[r²SCAN] Rh3Zn2Al (Cmmm): volume = 13.2 Å³ per atom
[r2SCAN+rVV10] Rb3As9P2 (Pbcn): volume = 31.9 Å³ per atom
[r2SCAN+rVV10] LaCd2ZnP3 (Cmcm): volume = 22.8 Å³ per atom
[r2SCAN+D4] YCBr (C2/m): volume = 21.8 Å³ per atom
[r²SCAN] ScTiAu4 (P4/mmm): volume = 17.6 Å³ per atom
[r2SCAN+U] LuBiGa2Mo2O12 (Pc): volume = 11.6 Å³ per atom
[r²SCAN] Mg4Al2Te7 (C2): volume = 33.5 Å³ per atom
[r2SCANh] BaLa2ZnTe5 (I4/mcm): volume = 33.5 Å³ per atom
[r²SCAN] UNi2Si2 (I4/mmm): volume = 14.9 Å³ per atom [measured: volume = 15.01 Å³/atom (diffraction)]
[PBEsol] NdLu3Ti4O14 (R32): volume = 11.7 Å³ per atom
[r²SCAN] NbN (P-62m): volume = 11.5 Å³ per atom [measured: NbN (Fm-3m): volume = 10.50 Å³/atom (diffraction)]
[r²SCAN] Mg4CuAg3Sb4 (P-43m): volume = 22.2 Å³ per atom